BeCd3Se4 [P-43m]; BEEF-vdW; formation energy: -0.61 eV/atom
ScZrMo₄ [#216]; r2SCAN; density of states within about 0.2 eV of the Fermi level: 0.717 states/eV per atom; Drude plasma energy (mean over directions): 4.960 eV; resistivity times mean free path, ρλ (mean over directions): 10.58 10⁻¹⁶ Ω m²
Nb₃CoAl₃Si₂ [#189]; HSE12; density of states within about 0.2 eV of the Fermi level: 0.241 states/eV per atom
antiperovskite Mg₃NBi; PET-OMAD-S (machine-learned potential); bulk modulus: 76 GPa
LaY₂Cu₃O₆ [#12]; r2SCAN; density: 5.155 g/cm³; mean distance to the nearest neighbour: 1.937 Å; lattice constant a: 6.296 Å; lattice constant b: 10.91 Å; lattice constant c: 6.035 Å; β of the conventional cell: 110.3 °
ordered Cs₀.₅K₀.₅Br₀.₅I₀.₅ [#160], +1% [0001] uniaxial strain; r2SCAN; lattice constant a: 5.036 Å; lattice constant c: 25.50 Å; density: 3.370 g/cm³; mean distance to the nearest neighbour: 3.501 Å; shortest distance from Br to its first shell of neighbours: 3.405 Å; longest distance from Br to its first shell of neighbours: 3.644 Å
Ti2Pt2GeSn [R3m]; PBEsol; hole mass (harmonic mean over directions): 0.723 m_e; shear modulus (Hill average): 62.30 GPa; Young's modulus (Hill average): 165.3 GPa; elastic constant C11: 250.2 GPa; elastic constant C12: 116.7 GPa
MoTiSi₃C₅ [#156]; optB88-vdW; density of states within about 0.2 eV of the Fermi level: 0.335 states/eV per atom
ordered Rb₀.₅Li₂.₅H₂At [#21]; PET-MAD-S 1.6 (machine-learned potential) (remark: without LO-TO splitting); highest zone-center phonon: 917 cm-1
Ni₃PtN [#221]; HISS; volume: 10.7 Å³/atom
ordered Hf₀.₂₅Ti₀.₇₅N [#221]; PBEsol; density of states within about 0.2 eV of the Fermi level: 0.421 states/eV per atom
InAlBAs₃ [#8]; PBEsol; bulk modulus: 78 GPa
Na₂InSbI₃Br₃ [#1]; r2SCAN; volume: 37.7 Å³/atom
Cs₂BaSn₂Te₄ [#12]; MACE-MPA-0 (machine-learned potential) (remark: without LO-TO splitting); highest zone-center phonon: 156 cm-1
AuCrO₂ [#166], constrained to the AuNiO₂ lattice; PBEsol+DMFT; largest lasting moment of a d shell in the paramagnet: 2.893 μB; largest instantaneous moment of a d shell: 3.039 μB
ordered Mg₀.₅Zn₀.₅O [#115], at p = 1.5 GPa; GW (G0W0 from r2SCAN); computed smallest direct gap: 4.178 eV [experiment: Mg0.5Zn0.5O (alloy, P63mc): band gap 4.5 eV (film)]